First-principles data

crystal; symmetry; case; method; volume per atom [Å3/atom]; experimental value
trigonal Ga1 S3 Sc1; P3m1; P = 0.5 GPa; r2SCAN+rVV10; 21.1; -
SiSn; P3m1; -; MACE-MPA-0 (machine-learned potential); 27.3; -
rhombohedral Bi2 Li1 Na1 O6; R32; -; DFT (PBEsol); 12.8; -
cubic Br1 K1; Pm-3m; -; DFT (PBE); 32.6; Br1 K1 (Fm-3m): volume = 35.94 Å³/atom (diffraction)
W3Mo5; Cmm2; -; DFT (PBEsol); 15.5; -
hexagonal Ge3 V2 Zr3; P6_3/mcm; -; DFT (PBE); 17.4; -
monoclinic C3 Nb4 Ta2; C2/m; ordered C2/m structure with 50% unlike-atom pairs; MACE-MPA-0 (machine-learned potential); 14.0; -
rhombohedral Bi1 Ni1 O3; R3c; spin-unpolarized; DFT-LDA; 10.7; -
monoclinic Cr2 F5; C2/c; alternating spin-up and spin-down (110) planes; DFT (PBE); 13.5; Cr2 F5 (C2/c): volume = 12.87 Å³/atom (diffraction)
tetragonal Hf1 Nb1 Ni2; P4/mmm; -; SevenNet-l3i5 (machine-learned potential); 15.5; -
rhombohedral ordered Al0.5Ga1.5O3; R3; (0001) in-plane biaxial strain of -1%; PET-OMAD-S (machine-learned potential); 9.3; -
Ge5Si2C3; Cm; -; DFT (PBEsol); 13.9; -
monoclinic Al1 Ga2 N3; Cm; (100) in-plane biaxial strain of -3%; DFT (PBE); 11.0; -
GeSn4S2Te3; I4mm; at 0.5 GPa; SevenNet-l3i5 (machine-learned potential); 28.8; -
orthorhombic Al4 Mo3 Ti3; Amm2; -; optB88-vdW; 15.8; -
Ba3N; P63/mcm; -; DFT (PBEsol); 42.4; -
monoclinic C1 Si9; Cm; -3.6% strain applied along the [001] axis; DFT (PBE); 17.6; -
trigonal ordered Sn0.25Ge0.375Si0.375; P3m1; -; RPBE; 26.4; -
rhombohedral Co3 Ru1 Si4; R3; (0001) in-plane biaxial strain of +3%; MACE-MPA-0 (machine-learned potential); 11.9; -
rhombohedral LaOF; R-3m; -; BLYP; 16.8; volume = 15.96 Å³/atom (diffraction)
fluorite-type Al2Cu; Fm-3m; -; vdW-DF-cx; 15.8; Al2Cu (I4/mcm): volume = 14.96 Å³/atom (diffraction)
tetragonal C1 Hf3 N3 V1; I4mm; (001) in-plane biaxial strain of +0.5%; PET-OMat-S (machine-learned potential); 11.5; -
RbOs2O6 beta-pyrochlore; -; -; DFT (PBEsol); 14.4; volume = 14.37 Å³/atom (300 K, diffraction)
cubic ordered InSe0.75S0.25; Pm-3m; -; DFT-LDA; 23.4; -